Simulation summary

β-Tl₂TeO₃ / DFT-r2SCAN / calculated band gap E_g: 2.4 eV
rhombohedral Ca₂Mo₃O₈ (space group R3m) / DFT-HSE06 / calculated band gap E_g: 2.2 eV
MgZn3O4 (space group Pmn21) / DFT-HSE06 / calculated band gap E_g: 3.2 eV; vs observed: MgZn3O4 (alloy, P63mc): band gap = 3.83 eV (film, optical absorption)
Mg3Zn5Pt4O16 (space group Cmm2) / DFT-r2SCAN / calculated band gap E_g: 1.5 eV
NaHoTi2O6 (space group Pmn21) / DFT-r2SCAN (remark: 4f levels left out) / calculated band gap E_g: 2.9 eV
cubic ordered Hg₀.₇₅Zn₀.₂₅Te (space group P4̄3m) / r2SCAN+rVV10 / calculated band gap E_g: 0.1 eV
rhombohedral Ra₃(AsO₄)₂ (space group R3̄m) / DFT-HSE06 / calculated band gap E_g: 5.8 eV
triclinic EuZr₆WO₁₆ (space group P1) / PBE0 / calculated band gap E_g: 1.8 eV
PaPdGa4Sn (space group P4/mmm) / DFT-r2SCAN / calculated band gap E_g: 0.0 eV
orthorhombic OsC₂O₂I₂ (space group Fdd2) / DFT-HSE06 / calculated band gap E_g: 2.9 eV
hexagonal ZrCl₂ (space group P6₃/mmc) / r2SCAN+D4 / calculated band gap E_g: 1.0 eV
MgCd3Te4 (space group I-42m) / DFT-r2SCAN / calculated band gap E_g: 1.6 eV
Ti2Sn3TaSe3S3 (space group P63) / DFT-HSE06 / calculated band gap E_g: 0.0 eV
HgZn3Se2S2 (space group C2) / DFT-HSE06 / calculated band gap E_g: 2.0 eV
Sr3Mg4ON4 (space group P2/m) / DFT-r2SCAN / calculated band gap E_g: 2.3 eV
monoclinic Cd₆(SH)S₅Cl (space group P2₁/m) / HSE06+D3 / calculated band gap E_g: 2.5 eV
CaHf7O15 (space group P1) / DFT-r2SCAN / calculated band gap E_g: 4.7 eV
CsCuWTe4 (space group I-4) / DD-r2SCANH with spin-orbit coupling / calculated band gap E_g: 1.3 eV
Zn11I2O18 (space group P-3) / DFT-HSE06 / calculated band gap E_g: 2.3 eV
orthorhombic LaAlP₂ (space group Pnma) / DFT-r2SCAN / calculated band gap E_g: 0.2 eV
monoclinic Zn₆Ti₁₃O₃₂ (space group P2/m) / DFT-HSE06 / calculated band gap E_g: 3.4 eV
TlYTeSe (space group R3m) / DFT-HSE06 / calculated band gap E_g: 1.4 eV
tetragonal ZnZr₈N₄ (space group I4/m) / DFT-HSE06 / calculated band gap E_g: 0.0 eV
2H-MoTe₂ / DFT-HSE06 / calculated band gap E_g: 1.4 eV; vs observed: band gap = 1.0 eV (single crystal, resistivity versus temperature)